Simulation summary

| Compound | Symmetry | System | Method | Remark | Result | experiment |
|---|---|---|---|---|---|---|
| hcp lanthanum(0001) surface | - | film thickness 8.9 Å | rev-vdW-DF2 | doubtful: it includes the strain energy of another functional's geometry | surface energy 0.88 J/m² | - |
| LiHf2Rh4In intermetallic | R-3m, #166 | neutral Hf on the Li site (Hf_Li), 32-atom simulation cell, with respect to the elemental phases | PBE | doubtful: it includes the strain energy of another functional's geometry | defect formation energy -0.05 eV | - |
| strontium calcium zinc phosphide SrCaZn4P4 | C2/m, #12 | (010) surface plane, film thickness 4.0 Å | r²SCAN | - | mean distance to the nearest neighbour 2.452 Å; distance between the film's outermost nuclei 2.344 Å; shortest distance between two atoms 2.328 Å | - |
| HfSi3O8 | Immm, #71 | - | SevenNet-l3i5 (machine-learned potential) | doubtful: the cell and its end members may not have kept one structure | energy of mixing from SiO2 and HfO2 in the P42/mnm structure 150.2 meV/atom | - |
| rubidium potassium fluoride RbK5F6 | C2/m, #12 | - | HSEsol | - | calculated band gap 8.06 eV | - |
| FeSb2 (iron diantimonide) | Pnnm, #58 | - | MACE-MPA-0 (machine-learned potential) | - | energy of formation -0.04 eV per atom | formation enthalpy = -15.1 kJ/mol (298 K) |
| rock-salt lead(II) telluride | - | substitutional Sb on the Pb site (Sb_Pb), 25% Sb-doped | r²SCAN | doubtful | net spin moment of the cell 0.156 μB; largest spin moment on one atom 0.058 μB | - |
| CsCNS(100) surface | Pnma, #62 | film thickness 11.9 Å | PBE0@PBE | - | electron affinity 0.78 eV | - |
| Zr2SiGeO8 | C2, #5 | neutral Zr monovacancy (V_Zr) (site 2 of 2), calculated in a cell of 24 atoms | PBEsol | doubtful: it relaxed to a cell whose proportions differ from the given one's by over 8% | net spin moment of the cell 3.998 μB; largest spin moment on one atom 0.637 μB | - |
| anti-CdI2-type dititanium oxide(11-20) surface | - | film thickness 4.5 Å | LDA | - | density of states within about 0.2 eV of the Fermi level 1.043 states/eV per atom | - |
| Cd2ZnS2Se(11-20) surface | P3m1, #156 | film thickness 6.2 Å | PBE | - | electron affinity 4.08 eV | - |
| α-zirconium | - | - | MACE-MPA-0 (machine-learned potential) | - | volume 23.5 Å³ per atom | volume = 23.28 Å³/atom (diffraction) |
| Ta4NbC5 | C2/m | (100) surface, 4.6 Å film | r²SCAN | doubtful: it includes the strain energy of another functional's geometry | surface energy 3.66 J/m² | - |
| WMoS3Se | Pm | sheet, 2 layers | PET-OMat-S+D3(BJ) (machine-learned potential) | - | cleavage energy 0.54 J/m² | - |
| AlGa3P2As2 | Pm, #6 | - | GFN1-xTB (tight binding) | - | energy of mixing from Al2PAs and Ga2PAs in the Pmc21 structure -25.98 meV/atom | - |
| niobium molybdenum selenide NbMo3Se8 | Pmm2, #25 | substitutional S on the Se site (S_Se) (site 3 of 4), substitution level 1/16 | PET-OMAD-S (machine-learned potential) | doubtful: it includes the strain energy of another functional's geometry | substitution energy -0.34 eV | - |